Calculated properties

* ilmenite CdSnO3: DD-PBE0 computed largest gap near EF 3.313 eV, computed energy gap between occupied and unoccupied states 3.313 eV; vs measured: band gap 3.07 eV (ilmenite)
* Ta4V2C3 (space group P3m1), neutral C vacancy (site 2 of 3), 36-atom cell, from the pure elements: DFT-PBEsol energy of formation 3.13 eV
* ordered Sn0.125Ge0.75Si0.125 (space group Amm2), Ge_{Si}^{×} defect, cell size N_atoms = 32: DFT-r2SCAN computed energy gap between occupied and unoccupied states 0.000 eV
* Sc3Sb2Te (space group P63/mmc), Cl_{Te} defect, on 1 of 6 sublattice sites: rev-vdW-DF2 D(E) averaged from about 0.4 eV below to about 0.4 eV above EF 0.477 states/eV per atom
* Bi2SbTe (space group R-3m), (10-10) surface, 5.3 Å film: MACE-MPA-0 (machine-learned potential) surface energy γ 0.21 J/m^2
* Sn3O4 (space group P21/c), As_{O} defect (site 1 of 2), on 1 of 16 sublattice sites: optB88-vdW computed largest gap near EF 1.077 eV, computed energy gap between occupied and unoccupied states 0.000 eV; vs measured: Sn3O4 (P21/c): band gap 2.46 eV (powder, nanostructure, UV-vis diffuse reflectance)
* Zr2Sn(11-20) surface (space group P63/mmc), film thickness 10.0 Å: HISS computed VBM–CBM gap 0.00 eV
* Ti8Cd2CuAg (space group Pmm2): DFT-HSE06 (remark: doubtful: it includes the strain energy of another functional's geometry) formation energy per atom -0.04 eV atom⁻¹